Ba2MgF6 (I4/mmm), +0.75% biaxial strain in the (001) plane by r2SCAN -> lattice constant a 4.064 Å, lattice constant c 16.26 Å, density 5.108 g/cm³, mean distance to the nearest neighbour 2.244 Å, shortest distance from Ba to its first shell of neighbours 2.596 Å, longest distance from Ba to its first shell of neighbours 3.182 Å
Zr-Au compound Zr2Au3 (P4/nmm, no. 129) by r2SCAN -> lattice constant a 3.564 Å, lattice constant c 15.13 Å, density 13.37 g/cm³, mean distance to the nearest neighbour 2.899 Å
Ba2CuAu (P63/mmc), +1.5% uniaxial strain along [1-100] by r2SCAN -> lattice constant a 4.664 Å, lattice constant c 16.54 Å, density 5.765 g/cm³, mean distance to the nearest neighbour 3.014 Å, shortest distance from Au to its first shell of neighbours 2.671 Å, longest distance from Au to its first shell of neighbours 2.694 Å
Hf2TaNbGe2 (hafnium tantalum niobium germanide) (Immm, no. 71) by r2SCAN -> lattice constant a 3.819 Å, lattice constant b 3.882 Å, lattice constant c 14.76 Å, density 11.78 g/cm³, mean distance to the nearest neighbour 2.752 Å, mean distance from Ge to its 9 nearest neighbours 2.782 Å
HgCd4STe4 (R3m), +0.8% biaxial strain in the (0001) plane by r2SCAN -> lattice constant a 4.583 Å, lattice constant c 55.27 Å, density 5.909 g/cm³, mean distance to the nearest neighbour 2.757 Å, shortest distance from Hg to its first shell of neighbours 2.825 Å, longest distance from Hg to its first shell of neighbours 2.835 Å
CoIrGe2 (cobalt iridium germanide) (Pmn2_1, no. 31), under uniaxial strain of -1% in the [010] direction by r2SCAN -> lattice constant a 3.507 Å, lattice constant b 5.341 Å, lattice constant c 6.174 Å, density 11.38 g/cm³, mean distance to the nearest neighbour 2.401 Å, shortest distance from Ir to its first shell of neighbours 2.406 Å
Mg-Ru-Pd-In compound MgRuPdIn (F-43m, no. 216), -2.4% (111) biaxial strain by r2SCAN -> lattice constant a 6.281 Å, density 9.300 g/cm³, mean distance to the nearest neighbour 2.692 Å, shortest distance from In to its first shell of neighbours 2.699 Å, longest distance from In to its first shell of neighbours 2.783 Å, strain normal to the (111) plane 1.716 %
La-Ag-Al compound La2AgAl7 (P-4m2, no. 115) by r2SCAN -> lattice constant a 4.356 Å, lattice constant c 11.13 Å, density 4.517 g/cm³, mean distance to the nearest neighbour 2.744 Å
Ag-Al compound Ag4Al (Immm, no. 71), pressurized to 10 GPa by r2SCAN -> lattice constant a 2.851 Å, lattice constant b 3.827 Å, lattice constant c 14.27 Å, density 9.777 g/cm³, mean distance to the nearest neighbour 2.763 Å, shortest distance from Al to its first shell of neighbours 2.750 Å
NaO8 (sodium oxide) (F222, no. 22) by PBEsol -> lattice constant a 7.051 Å, lattice constant b 7.081 Å, lattice constant c 9.068 Å, density 2.215 g/cm³, mean distance to the nearest neighbour 1.364 Å
ordered PdAl0.5Ga0.5 (P4/mmm, no. 123) by r2SCAN -> lattice constant a 4.290 Å, lattice constant c 3.112 Å, density 8.973 g/cm³, mean distance to the nearest neighbour 2.650 Å
Zr2CO (R-3m), at 2 GPa by r2SCAN -> lattice constant a 3.272 Å, lattice constant c 16.23 Å, density 6.966 g/cm³, mean distance to the nearest neighbour 2.294 Å, shortest distance from Zr to its first shell of neighbours 2.262 Å, longest distance from Zr to its first shell of neighbours 2.388 Å
ScTaO4 (I-4m2), -1.5% uniaxial strain along [001] by r2SCAN -> lattice constant a 3.948 Å, lattice constant c 10.12 Å, density 6.104 g/cm³, mean distance to the nearest neighbour 1.991 Å, shortest distance from Sc to its first shell of neighbours 2.053 Å, longest distance from Sc to its first shell of neighbours 2.224 Å
Ta-Fe-Ir compound TaFeIr2 (I-4m2, no. 119) by r2SCAN (remark: not the ground state) -> lattice constant a 3.800 Å, lattice constant c 8.087 Å, density 17.67 g/cm³, mean distance to the nearest neighbour 2.687 Å
Mo-Ni compound MoNi2 (Fd-3m, no. 227) by r2SCAN -> lattice constant a 6.592 Å, density 9.892 g/cm³, mean distance to the nearest neighbour 2.465 Å
Al3P2As (C222, no. 21), pressurized to 1.5 GPa by r2SCAN -> lattice constant a 5.508 Å, lattice constant b 16.52 Å, lattice constant c 5.508 Å, density 2.886 g/cm³, mean distance to the nearest neighbour 2.374 Å, shortest distance from P to its first shell of neighbours 2.362 Å
PdP2 (palladium phosphide) (C2/c, no. 15), under uniaxial strain of -2.4% in the [001] direction by HSE06 -> lattice constant a 6.932 Å, lattice constant b 5.864 Å, lattice constant c 5.718 Å, density 5.645 g/cm³, mean distance to the nearest neighbour 2.236 Å, shortest distance from P to its first shell of neighbours 2.199 Å; vs expt.: unstrained PdP2 (monoclinic, C2/c): density = 5.631 g/cm³ (single crystal, X-ray density, single-crystal X-ray diffraction)
Pd2GeO6 (C2/m, no. 12) by r2SCAN+rVV10 -> lattice constant a 12.23 Å, lattice constant b 2.971 Å, lattice constant c 5.565 Å, density 6.307 g/cm³, mean distance to the nearest neighbour 1.951 Å, β of the conventional cell 96.67 °
B19 AuTi martensite, -1% (100) biaxial strain by r2SCAN -> lattice constant a 4.638 Å, lattice constant b 2.932 Å, lattice constant c 4.892 Å, density 12.22 g/cm³, mean distance to the nearest neighbour 2.834 Å, shortest distance from Ti to its first shell of neighbours 2.834 Å; vs expt.: AuTi (Pmma): a = 4.632, b = 2.949, c = 4.886 Å (polycrystal, 300 K, X-ray diffraction, on the paper's own axes)
Ga2InAlAs3Sb (Amm2, no. 38), +4.5% (001) biaxial strain by r2SCAN -> lattice constant a 4.345 Å, lattice constant b 8.743 Å, lattice constant c 11.32 Å, density 4.848 g/cm³, mean distance to the nearest neighbour 2.573 Å, shortest distance from In to its first shell of neighbours 2.635 Å
ZrTa3C4 (zirconium tantalum carbide) (I4/mmm, no. 139) by r2SCAN -> lattice constant a 4.516 Å, lattice constant c 9.033 Å, density 12.30 g/cm³, mean distance to the nearest neighbour 2.248 Å
Hg6SeSTe4 (C2, no. 5) by HSE06 -> lattice constant a 21.38 Å, lattice constant b 4.825 Å, lattice constant c 7.862 Å, density 7.856 g/cm³, mean distance to the nearest neighbour 2.558 Å, β of the conventional cell 108.0 °
Sr-Mg-Y compound SrMg2Y (Fm-3m, no. 225) by r2SCAN -> lattice constant a 7.982 Å, density 2.941 g/cm³, mean distance to the nearest neighbour 3.456 Å
Ba-Mg-Ag-Zn compound BaMg2AgZn (I4mm, no. 107) by r2SCAN -> lattice constant a 4.598 Å, lattice constant c 12.44 Å, density 4.535 g/cm³, mean distance to the nearest neighbour 2.968 Å